MgCd2Zn3O6 (Cm), at 15 GPa; r²SCAN; theoretical smallest direct gap 1.027 eV
CsYCdSe3 (Cmcm), +1% isotropic strain within the (010) plane; HSE06@PBE; theoretical smallest direct gap 2.950 eV [experiment: CsYCdSe3 (Cmcm): optical gap 2.54 eV (for light along the 11.1 Å axis, at an unstated temperature, by optical absorption, on a single crystal)]
Ca2AlTaO6 (P4/mmm); mBJ; theoretical smallest direct gap 3.619 eV
InAl5As6 (P3m1), +2.4% [1-100]/[11-20] shear strain; HSE06@PBE; theoretical smallest direct gap 1.737 eV
GaSc3O6 (R3), +2% equibiaxial strain in (0001), other strain components zero; rev-vdW-DF2; theoretical smallest direct gap 4.168 eV
InSbNP (P3m1), +2% biaxial strain in the (0001) plane; r2SCAN+D3(BJ); theoretical smallest direct gap 0.397 eV
ordered In0.25Ga0.75Te (P3m1), +2% strain applied along the [1-100] axis; PBE+D4 (remark: doubtful: the gap is so narrow that the bands may be crossed or inverted); theoretical smallest direct gap 0.083 eV
PbZnSSe (P3m1), same cell size and shape as CdZnSSe; revPBE; theoretical smallest direct gap 1.340 eV
A-type Y2O3; PBE0; theoretical smallest direct gap 6.622 eV [experiment: Y2O3 (cubic, Ia-3): band gap 5.6 eV]
tetragonal ZrO2, at 6 GPa; HSE03; theoretical smallest direct gap 5.591 eV [experiment: ZrO2 (tetragonal, P42/nmc): smallest direct gap 5.87 eV (film, nanostructure, 5 nm layers in Al2O3 nanolaminate, Al2O3 absorption subtracted, optical transmission and reflection)]
ordered GeHf0.5Ti0.5O3 (Pmm2); GGA-PBE; theoretical smallest direct gap 2.152 eV
ordered In0.5Ga0.25Al0.25N (P3m1), -0.5% isotropic strain within the (0001) plane; GW (G0W0@PBEsol); theoretical smallest direct gap 1.104 eV